Measurements on In1 Sb1 Se3 (Pnma) find a band gap of 0.92 eV (optical measurement).
Q: What does HISS give for orthorhombic In1 Sb1 Se3 (Pnma, No. 62)?
A: The calculated E_gap is 1.73 eV.